We ran HSEsol on Ag$_3$Zn$_6$Ga$_2$BO$_{12}$ in I222 (+2.25% (010) biaxial strain) and found that its calculated lowest direct bandgap is 1.574 eV.
When V$_7$Co in Im-3m is calculated with DFT-LDA, the near-Fermi-level density of states (DOS, window half-width ≈ 0.2 eV) is 1.301 states/eV per atom.
We ran PET-OMAD-S (machine-learned potential) on SrRh$_6$Sn$_3$As in P-6m2 and found that its volume is 17 A^3/atom.
We ran DFT (PBEsol) on NbVO$_5$ in Cc and found that its volume is 11 A^3/atom.
When chalcopyrite zinc tin antimonide (-1% (110) biaxial strain) is calculated with HSE06 hybrid DFT, the calculated lowest direct bandgap is 0.509 eV, the strain energy E$_s$ is 1.977 meV per atom and the average in-plane normal stress (+ tensile, − compressive) is -1.011 GPa. Measurements on unstrained ZnSnSb2 (chalcopyrite, I-42d) find a band gap of 0.4 eV (298 K).
We ran r2SCAN meta-GGA on FrK$_2$AgAu$_2$Sb$_2$ in C2/m and found that its ⟨d⟩ from the Sb site to its 3 NNs is 2.686 angstrom.
When Cu2O in Pn-3m (+2.25% shear strain between [110] and [001]) is calculated with DFT (PBEsol), the hole effective mass (harmonic mean over directions) is 0.326 m₀, the strain energy E$_s$ is 0.060 meV per atom and the shear stress σ$_s$ is 0.096 GPa. Experimentally, unstrained Cu2O (cuprite, Pn-3m) has a hole mass of 0.575 m_e (time-resolved cyclotron resonance).
When La$_2$ScAlO$_6$ in P-6m2 is calculated with MS2, the conduction-band effective mass is 0.58 m₀.
We ran BEEF-vdW on Sn$_3$S$_2$SeTe$_3$ in R3 and found that its near-Fermi-level density of states (DOS, window half-width ≈ 0.2 eV) is 0.351 states/eV per atom.
We ran r2SCAN meta-GGA on Ru$_3$Pt$_2$Ag in Cm and found that its shortest Pt–neighbor distance in the first coordination shell is 2.616 angstrom and its longest center-to-vertex distance in the Pt coordination polyhedron is 2.829 angstrom.
We ran HSE06 hybrid DFT on NaTiSe4 in P21/c and found that its calculated lowest direct bandgap is 1.697 eV.
We ran DFT (PBEsol) on SbNbO$_4$ in C2/c and found that its strong-absorption edge at α = 10 × 10⁴ cm⁻¹ is 2.222 eV, its power reflection coefficient at 589 nm is 31.60 %, its refractive index at 589 nm is 3.558, its k at 589 nm is 0.181, its refractive index at 193 nm is 1.996 and its k at 193 nm is 1.608. In the lab, SbNbO4 (stibiocolumbite, Pna21) shows a refractive index of 2.42 (at 589 nm, least principal value).